1. MgNbFe4 [F-43m, no. 216]: DFT (PBEsol) average volume per atom 13 Å³/atom
2. luzonite-type InGa3N4: r2SCAN meta-GGA average volume per atom 12 Å³/atom
3. Sc2Hf3N4 [C2/m]: r2SCAN meta-GGA average volume per atom 13 Å³/atom
4. LaAuGe [P63mc, no. 186]: r2SCAN meta-GGA average volume per atom 24 Å³/atom; vs expt.: volume 23.45 Å³/atom (diffraction)